First-principles data

DyCu2Pb [Fm-3m] by DFT-LDA -> theoretical band gap 0.0 eV
Co6TiSi4 [No. 187] by DFT (PBEsol) -> density of states within about 0.4 eV of the Fermi level 0.754 states/eV per atom
Pt2Pd3Ni3 [No. 47] by r2SCAN meta-GGA (remark: doubtful; without LO-TO splitting) -> top optical phonon 244 cm-1
SrPd2In [No. 166] by DFT (PBEsol) -> density of states within about 0.2 eV of the Fermi level 0.492 states/eV per atom, energy relative to the P63/mmc structure 4.33 meV/atom
Mn4SiC2As [No. 187] by HSEsol (remark: not the ground state) -> density of states within about 0.2 eV of the Fermi level 0.372 states/eV per atom, spin polarisation near the Fermi level -3.19 %, largest spin moment on one atom 3.276 μB
MoCu [Pm-3m] by DFT (PBEsol) -> density of states within about 0.2 eV of the Fermi level 1.149 states/eV per atom, mean Fermi velocity 4.396 10⁵ m/s, energy relative to the Pmma structure 264.0 meV/atom
FePt3Ni4 [No. 71] by MS-B86bl -> net moment 0.9 μB/atom
CrPt2Ni [No. 119] by DFT (PBEsol) -> density of states within about 0.4 eV of the Fermi level 1.199 states/eV per atom, largest spin moment on one atom 2.215 μB
C26H26S2 [P-1], at 1 GPa by r2SCAN+rVV10 (remark: doubtful) -> mean electron mass 2.91 m_e
Ga4AlPN6 [R3] by DFT (PBEsol) -> volume 11 Å³/atom
KAgO2 [Pmmm] by AM05 -> mean electron mass 0.73 m_e
ZrSiS4 [No. 88] by r2SCAN0 -> theoretical band gap 2.4 eV
ScTi2BiO6 [No. 107] by DFT (PBEsol) -> volume 14 Å³/atom
ordered Mg6AgAl0.5Ga0.5 [No. 65], -0.5% biaxial strain in the (001) plane by DFT (PBEsol) -> volume 20 Å³/atom
AuBr3 [No. 14] by HLE17 -> mean electron mass 1.24 m_e
Y2Cr2C3 [No. 12] by vdW-DF3-opt1 -> theoretical band gap 0.0 eV
FeNi5Au2N2 [I4/mmm] by PET-OMat-S (machine-learned potential) -> energy of formation -0.1 eV/atom
MgCdZnSe3 [No. 44] by HLE17 -> theoretical smallest direct gap 2.312 eV
ordered Cd0.4Zn0.6Se [No. 119], +3.6% biaxial strain in the (001) plane by r2SCAN+D3(BJ) -> mean electron mass 0.11 m_e
AuCl3 [No. 14], +0.5% biaxial strain in the (001) plane by r2SCAN+D3(BJ) -> volume 26 Å³/atom; vs lab value: unstrained AuCl3 (P21/c): volume 26.81 Å³/atom (diffraction)
C6I6 [No. 14], -2.25% biaxial strain in the (001) plane, other dimensions held by TPSSh -> theoretical band gap 1.9 eV
Ba2CdSeO6 [No. 225] by PET-OMat-S (machine-learned potential) -> lowest optical phonon at the zone centre (negative if imaginary) 42.34 cm⁻¹
W4CuAgGa2 [No. 6], -1.5% biaxial strain in the (001) plane by r2SCAN meta-GGA -> lattice constant a 4.310 Å, lattice constant b 3.132 Å, lattice constant c 9.033 Å, density 14.25 g/cm³, mean distance to the nearest neighbour 2.638 Å, shortest distance from Ga to its first shell of neighbours 2.590 Å
MnFe8Pt3 [No. 47] by PBEsol+DMFT (remark: not the ground state) -> largest lasting moment of a d shell in the paramagnet 3.008 μB, largest instantaneous moment of a d shell 3.335 μB